compound & symmetry & system & expt. & functional & remark & volume [Å³/atom] \\
\hline
Rb6Te2SeS & P3 & - & - & PET-MAD-S 1.6 (machine-learned potential) & - & 41.3 \\
ZnSn5 & Cmmm & - & - & AM05 & - & 24.5 \\
Li2BaO2 & P-3m1 & - & - & r2SCAN meta-GGA & - & 13.7 \\
LiAg2Sc3O6 & C2/m & - & - & DFT (PBEsol) & - & 13.3 \\
bismuth oxyselenide & I4/mmm & - & volume 18.49 Å³/atom (diffraction) & mBEEF & - & 18.6 \\
NaInS2 & R-3m & - & volume 20.76 Å³/atom (diffraction) & PET-OMat-S (machine-learned potential) & - & 21.6 \\
Mn2CuMoO6 & R3 & - & - & r2SCAN meta-GGA & doubtful & 11.1 \\
Zr4SnC2Sb & P-6m2 & - & - & r2SCAN meta-GGA & - & 18.1 \\
Ta3Pd2 & I4/mmm & - & - & DFT-LDA & - & 15.9 \\
zinc metavanadate & Amm2 & P = 8 GPa & ZnV2O6 (C2) at ambient pressure: volume 11.07 Å³/atom (diffraction) & OFR2 & - & 13.3 \\
TiIrRhIn & I-4m2 & - & - & r2SCAN meta-GGA & - & 15.6 \\
HfRuRhGa & F-43m & - & - & DFT (PBEsol) & - & 14.9 \\